Calculated properties

ωB97X gives HgPb<sub>2</sub>Se<sub>6</sub>Sn<sub>3</sub> [C2/m] (uniaxial strain ∥ [010]: -1%) a calculated lowest direct bandgap of 4.909 eV. r2SCAN meta-GGA gives AlCuSe<sub>4</sub>Si [I-4] a calculated lowest direct bandgap of 2.436 eV. evGW0@r2SCAN predicts that monoclinic In2SSeTe [P21/m, No. 11] (in the Sb2SSeTe lattice) has a calculated lowest direct bandgap of 1.144 eV. GW (G₀W₀@r2SCAN) predicts that hafnium germanate [Cmmm] (+3% (001) biaxial strain, out-of-plane dimension fixed) has a calculated lowest direct bandgap of 3.389 eV. As measured, unstrained GaS (P63/mmc) has a smallest direct gap of 3.05 eV. HSE06+D3 predicts that 2H-gallium monosulfide (uniaxial strain ∥ [11-20]: +1%) has a calculated lowest direct bandgap of 2.708 eV, an energy difference ΔE with respect to the unstrained lattice of 0.722 meV per atom and a tension-positive uniaxial stress of 1.077 GPa. PBEsol0 predicts that LaO<sub>4</sub>Y [P1] has a calculated lowest direct bandgap of 5.567 eV. PBE0 gives Ga3PAs2 [I-4m2] (+2.4% biaxial strain in the (001) plane) a calculated lowest direct bandgap of 1.900 eV. r2SCAN meta-GGA gives CsLi<sub>2</sub>Sb [R-3m] a calculated lowest direct bandgap of 0.925 eV. HSE06 hybrid DFT gives Cd<sub>2</sub>Cs<sub>2</sub>SSe<sub>2</sub> [C2/m] (+2% (100) biaxial strain) a calculated lowest direct bandgap of 2.281 eV, an energy difference ΔE with respect to the unstrained lattice of 3.081 meV per atom and a direction-averaged in-plane stress σ<sub>ip</sub> (positive for tension) of 0.690 GPa. Experiment gives unstrained BaBiFMg (LaOAgS-type (1111) tetragonal, P4/nmm) a band gap of 0.9 eV (powder, diffuse reflectance). r2SCAN meta-GGA gives BaBiFMg [P4/nmm] (-2% (001) biaxial strain) a calculated lowest direct bandgap of 1.378 eV. r2SCAN meta-GGA gives Rb2NaRhI4Br2 [C2/m] (at 2 GPa) a calculated lowest direct bandgap of 1.513 eV. PBEsol0 gives BiIZn [Cmcm] (uniaxial strain ∥ [001]: +0.8%) (remark: doubtful) a calculated lowest direct bandgap of 1.020 eV. DFT-LDA predicts that Cd2P2O7 [C2/m] has a calculated lowest direct bandgap of 3.400 eV. DD-PBE0 gives Mg2HgZnSe4 [P3m1] a calculated lowest direct bandgap of 1.643 eV. In the lab, Al0.40In0.60N (alloy, P63mc) shows an optical gap of 2.3 eV (film, 298 K, apparent gap, high residual carrier concentration, optical transmittance). DD-r2SCANH gives Al<sub>2</sub>In<sub>3</sub>N<sub>5</sub> [R3m] a calculated lowest direct bandgap of 1.547 eV. HSE06 hybrid DFT gives CaS<sub>3</sub>Sn<sub>2</sub> [P-3m1] a calculated lowest direct bandgap of 0.904 eV. HSE06 hybrid DFT predicts that Ba<sub>4</sub>O<sub>12</sub>PbZr<sub>3</sub> [Im-3m] (uniaxially strained by +1.6% along [111], zero transverse strain) has a calculated lowest direct bandgap of 3.838 eV, an energy difference ΔE with respect to the unstrained lattice of 3.151 meV per atom and a tension-positive uniaxial stress of 4.177 GPa. HSE06 hybrid DFT gives S<sub>2</sub>TeZn<sub>3</sub> [I-4m2] a calculated lowest direct bandgap of 2.129 eV. LAK gives hafnium(IV) telluride [P6<sub>3</sub>mc] (+2% (0001) biaxial strain, out-of-plane dimension fixed) a calculated lowest direct bandgap of 0.917 eV. r2SCAN meta-GGA gives PbLaAgSeTe2 [Cmcm] a calculated lowest direct bandgap of 1.462 eV. DFT (PBEsol) predicts that AlAs<sub>4</sub>GaIn<sub>2</sub> [R3m] (fixed In<sub>2</sub>GaAlP<sub>4</sub> cell) has a calculated lowest direct bandgap of 0.455 eV. HSE06 hybrid DFT gives KNS<sub>3</sub> [R3m] a calculated lowest direct bandgap of 0.373 eV, a hole effective mass m<sub>h</sub>* harmonically averaged over directions of 0.997 m_0, an elastic stiffness constant C<sub>11</sub> of 25.02 GPa, an elastic stiffness constant C<sub>12</sub> of 11.37 GPa, an elastic stiffness constant C<sub>13</sub> of 1.05 GPa and an elastic stiffness constant C<sub>33</sub> of 5.91 GPa. In the lab, CuGaO2 (Pna21) shows a band gap of 1.47 eV (powder, diffuse reflectance absorption edge). HSE06 hybrid DFT gives delafossite CuGaO2 [R-3m] a calculated lowest direct bandgap of 3.796 eV. HSE06 hybrid DFT predicts that Al<sub>2</sub>Ga<sub>5</sub>InP<sub>8</sub> [R3m] has a calculated lowest direct bandgap of 2.029 eV.